Q: What does DFT-PBE give for cadmium at the indium position in rock salt InSe [Fm-3m] (sublattice concentration 1/16)?
A: The lattice constant a is 5.906 Å, the mean distance from the doped site to its 6 nearest neighbours is 2.897 Å and the change in volume per atom is -0.726 %.

Task: estimate the DFT (r2SCAN) result for phosphorus at the sulfur position in AuKS [Cmcm] (sublattice concentration 1/8).
Answer: lattice constant a 6.349 Å, lattice constant b 7.861 Å, lattice constant c 6.672 Å, mean distance from the doped site to its 2 nearest neighbours 2.294 Å and change in volume per atom 0.617 %

Q: What does DFT-PBE give for zinc at the gallium position in GaP [I-4m2] (biaxial ε∥ = +1.2% on (001), doping level 1/16)?
A: The lattice constant a is 3.938 Å, the lattice constant c is 5.439 Å, the mean distance from the doped site to its 4 nearest neighbours is 2.382 Å and the change in volume per atom is -0.216 %.

Q: What does DFT (r2SCAN) give for N substituting for O (site 3 of 5) in coesite (SiO2) [C2/c] (1 in 16)?
A: The lattice constant a is 7.241 Å, the lattice constant b is 12.52 Å, the lattice constant c is 7.174 Å, the mean distance from the doped site to its 2 nearest neighbours is 1.683 Å and the change in volume per atom is 1.906 %.

Task: estimate the DFT (r2SCAN) result for V substituting for Nb in TaNbC [P3m1] (1 in 9).
Answer: lattice constant a 3.112 Å, lattice constant c 4.944 Å, mean distance from the doped site to its 3 nearest neighbours 2.103 Å and change in volume per atom -1.143 %

Q: What does DFT-PBE give for Zn3Cd2S5 [Cm]?
A: The lattice constant a is 6.880 Å, the lattice constant b is 3.972 Å and the lattice constant c is 16.59 Å.

Task: estimate the DFT (r2SCAN) result for RuMoSi [F-43m].
Answer: lattice constant a 5.784 Å, density 7.728 g/cm³, mean distance to the nearest neighbour 2.504 Å and shortest distance between two atoms 2.504 Å

Q: What does DFT-PBEsol give for phosphorus at the sulfur position in CuAgS [Pnma] (doped with 25% phosphorus)?
A: The lattice constant a is 8.101 Å, the lattice constant b is 3.773 Å, the lattice constant c is 6.830 Å, the mean distance from the doped site to its 5 nearest neighbours is 2.322 Å and the change in volume per atom is 2.393 %.

Q: What does DFT-PBEsol give for gallium at the aluminum position (site 4 of 5) in Al5In2AsSb6 [P1] (sublattice concentration 1/10)?
A: The lattice constant a is 4.376 Å, the lattice constant b is 9.763 Å, the lattice constant c is 10.69 Å, the mean distance from the doped site to its 4 nearest neighbours is 2.650 Å and the change in volume per atom is -0.139 %.

When TiZrO4 (orthorhombic, Pbcn) is measured, the density is 5.15 g/cm³ (theoretical density from unit cell).
Task: estimate the DFT-PBEsol result for TiZrO4 [Pmc2_1].
Answer: lattice constant a 3.855 Å, lattice constant b 9.370 Å, lattice constant c 6.130 Å, density 3.046 g/cm³, mean distance to the nearest neighbour 1.896 Å and mean distance from Zr to its 5 nearest neighbours 2.024 Å

Task: estimate the DFT-PBE result for silver at the gold position in η-Sn4Au [Ccce] (doped with 16.7% silver).
Answer: lattice constant a 6.694 Å, lattice constant b 11.89 Å, lattice constant c 6.597 Å, mean distance from the doped site to its 8 nearest neighbours 2.933 Å and change in volume per atom 0.400 %

Q: What does DFT-PBE give for rhenium at the tungsten position (next to 4 V and 4 W) in W2VNb [P2/m] (doped with 25% rhenium)?
A: The lattice constant a is 5.230 Å, the lattice constant b is 4.468 Å, the lattice constant c is 5.464 Å, the mean distance from the doped site to its 8 nearest neighbours is 2.731 Å and the change in volume per atom is -1.129 %.

Q: What does DFT-PBEsol give for BiNaS2 [R-3m]?
A: The lattice constant a is 4.013 Å, the lattice constant c is 20.16 Å, the density is 5.246 g/cm³, the mean distance to the nearest neighbour is 2.841 Å and the shortest distance between two atoms is 2.819 Å.

In experiments on FeB (Pnma), a = 5.501, b = 2.948, c = 4.06 Å (powder X-ray diffraction, on the paper's own axes) and the density is 6.75 g/cm³.
Q: What does DFT-PBE give for beta-FeB?
A: The lattice constant a is 5.443 Å, the lattice constant b is 2.948 Å, the lattice constant c is 4.004 Å, the density is 6.891 g/cm³, the mean distance to the nearest neighbour is 1.968 Å and the shortest distance between two atoms is 1.792 Å.

When PbMgNa2 (P63/mmc) is measured, a = 5.11, c = 10.171 Å (293 K, diffraction).
Q: What does DFT-PBE give for α-PbMgNa2?
A: The lattice constant a is 5.157 Å, the lattice constant c is 10.24 Å, the density is 3.908 g/cm³, the mean distance to the nearest neighbour is 3.176 Å and the mean distance from Mg to its 3 nearest neighbours is 2.978 Å.

Q: What does DFT-PBEsol give for nitrogen at the carbon position (site 2 of 3) in NbTaHfC3 [Imm2] (doped with 16.7% nitrogen)?
A: The lattice constant a is 3.163 Å, the lattice constant b is 4.499 Å, the lattice constant c is 9.505 Å, the mean distance from the doped site to its 6 nearest neighbours is 2.285 Å and the change in volume per atom is -0.595 %.

Q: What does DFT-PBEsol give for antimony at the lead position in PbSiC2 [P-4m2] (sublattice concentration 1/8)?
A: The lattice constant a is 3.350 Å, the lattice constant c is 4.861 Å, the mean distance from the doped site to its 4 nearest neighbours is 2.137 Å and the change in volume per atom is -0.561 %.

Task: estimate the DFT-PBE result for tin at the silicon position in ε-CoSi (sublattice concentration 1/16).
Answer: lattice constant a 4.472 Å, mean distance from the doped site to its 13 nearest neighbours 2.649 Å and change in volume per atom 2.956 %

Q: What does DFT-PBE give for Cd3ZnSe2Te2 [P3m1]?
A: The lattice constant a is 4.447 Å, the lattice constant c is 14.64 Å, the density is 5.403 g/cm³, the mean distance to the nearest neighbour is 2.677 Å and the shortest distance between two atoms is 2.481 Å.

Task: estimate the DFT-PBEsol result for aluminum at the tin position in SnFeCu2S4 [Fmm2] (sublattice concentration 1/4).
Answer: lattice constant a 7.553 Å, lattice constant b 7.527 Å, lattice constant c 10.51 Å, mean distance from the doped site to its 4 nearest neighbours 2.285 Å and change in volume per atom -1.651 %

Task: estimate the DFT-PBEsol result for yttrium at the calcium position in Cu5Ca [P6/mmm] (sublattice concentration 1/6).
Answer: lattice constant a 4.997 Å, lattice constant c 4.020 Å, mean distance from the doped site to its 18 nearest neighbours 3.086 Å and change in volume per atom -0.341 %

Q: What does DFT-PBE give for tin at the gallium position in AlGaInScS6 [R3] (sublattice concentration 1/4)?
A: The lattice constant a is 6.392 Å, the lattice constant c is 17.36 Å, the mean distance from the doped site to its 6 nearest neighbours is 2.631 Å and the change in volume per atom is 1.782 %.

Q: What does DFT-PBEsol give for a substitutional aluminum atom in Au [Fm-3m] (sublattice concentration 1/27)?
A: The lattice constant a is 4.098 Å, the mean distance from the doped site to its 12 nearest neighbours is 2.860 Å and the change in volume per atom is -0.408 %.

Q: What does DFT (LDA) give for Al2FeCr [P4/mmm]?
A: The lattice constant a is 2.853 Å and the lattice constant c is 5.938 Å.